Calculated properties

Formula  Symmetry  Method  Result  experiment
tetragonal NaPb<sub>2</sub>Sn  P4/mmm  r2SCAN+rVV10  mean atomic volume 27.7 Å³/atom  -
Sc5Pt2  C2/c  DFT-PBE  minimum directional plasma frequency 1.71 eV; largest principal plasma frequency 1.80 eV; rms group velocity of electrons at the Fermi energy 1.31 10⁵ m/s; electron mean free path–resistivity product λρ_0 23.3 10⁻¹⁶ Ω m²; best-axis resistivity scaling figure of merit ρ<sub>0</sub> × λ 22.6 10⁻¹⁶ Ω m²; resistivity–mean free path product along the least favorable axis 23.8 10⁻¹⁶ Ω m²  -
Cs3HfTe3I  P63  r2SCAN+rVV10  net spin moment 0.00 μ_B/atom  -
tetragonal NaAlSi<sub>3</sub>O<sub>8</sub>  P-4  DFT-r2SCAN  mean atomic volume 13.9 Å³/atom  NaAlSi3O8 (P-1): volume 12.77 Å³/atom (diffraction)
orthorhombic NaTaB<sub>2</sub>O<sub>6</sub>  Pmn2<sub>1</sub>  DFT-r2SCAN  heat of formation -2.71 eV atom⁻¹  -
cubic Cu<sub>2</sub>O  Pn-3m  optB86b-vdW  mean atomic volume 13.0 Å³/atom  volume 12.97 Å³/atom (diffraction)
monoclinic CsAsOF<sub>4</sub>  P2<sub>1</sub>/c  r2SCAN+rVV10  net spin moment 0.00 μ_B/atom  -
cubic PtInGa  F-43m  DFT-PBE  density ρ 10.24 g/cc; decomposition energy (negative if stable) 50 meV atom⁻¹; E<sub>coh</sub> 3.97 eV atom⁻¹; Fermi-level density of states 0.41 per eV per atom  -
monoclinic Na<sub>5</sub>TaO<sub>5</sub>  C2/c  DFT-r2SCAN  net spin moment 0.00 μ_B/atom  -
HfTa2C2  R-3m  DFT-r2SCAN  net spin moment 0.00 μ_B/atom  -
orthorhombic LaRe<sub>2</sub>Si<sub>2</sub>  Imma  anisotropic Eliashberg theory in r2SCAN  anisotropic Migdal–Eliashberg critical temperature T<sub>c</sub> calculated with r²SCAN 0.0 K  -
monoclinic Zn<sub>2</sub>GeSiAs<sub>4</sub>  C2  r2SCAN+rVV10, averaged at 300 K  avg. m<sub>h</sub>* 0.32 mₑ  -